First-principles data

According to HSE06 hybrid DFT, LaScO3 (lanthanum scandate) (No. 148) has a computed band gap of 5.56 eV. As measured, LaScO3 (Pnma) has a band gap of 6.0 eV (onset of optical conductivity).

According to PET-OMat-S+D3(BJ) (machine-learned potential), Cl1 H2 La1 (No. 166) has an energy of formation of -1.38 eV per atom.

At the DFT-LDA level, Pd1 Pt1 Se2 Te2 (No. 14) shows a computed gap between filled and empty levels of 0.000 eV.

According to HSE06 hybrid DFT, ordered La2Te2.75S0.25 (No. 5) has an energy of formation of -1.85 eV per atom.

According to r2SCAN+D3(BJ), a Br-on-Te substitution (Br_Te) in 1T-silicon ditelluride (1 in every 18 substituted) has a density of states within about 0.4 eV of the Fermi level of 0.331 states/eV per atom.

At the HSE06 hybrid DFT level, the (11-20) surface of Mg2Pd3Sb (P-3m1) (4.5 Å film) (remark: doubtful) shows a work function of 4.05 eV.

At the mBEEF level, Hf1 Mo1 Ni1 Ti1(1 1 0) (No. 216) (8.8 Å thick) shows a density of states within about 0.2 eV of the Fermi level of 0.815 states/eV per atom.

At the HSE06 hybrid DFT level, Si substituting for P in Ag2CuPSe4 (I-4) (1 in 5) (remark: doubtful: the k-mesh, or the interpolation on it, may be too coarse) shows a computed widest gap near the Fermi level of 1.265 eV.

At the HSE06 hybrid DFT level, a neutral Ni-on-Pt antisite (4-fold site) in La2Pt3NiGa4 (P-4m2) (30-atom cell) shows a density of states within about 0.4 eV of the Fermi level of 0.552 states/eV per atom.

According to DFT-LDA, Cu2 Sc2 Zn3(1 0 0) (No. 12) (12.5 Å thick) has a density of states within about 0.2 eV of the Fermi level of 0.743 states/eV per atom.

According to GGA-PBEsol, a (010)-oriented film of Ni5 Ti1 (~10 Å thick, outermost Ni replaced by Au) (remark: doubtful) has a height between the outermost atoms of 11.15 Å.

According to GGA-PBEsol, a neutral Ge monovacancy (V_Ge) in Ag1 B1 Ge1 O4 (No. 82) (cell size N_atoms = 28) (remark: doubtful: the moment doesn't fit the electron count, so bands are partly filled on this k-mesh) has a net spin moment of the cell of 1.77 μB and a largest spin moment on one atom of 0.264 μB.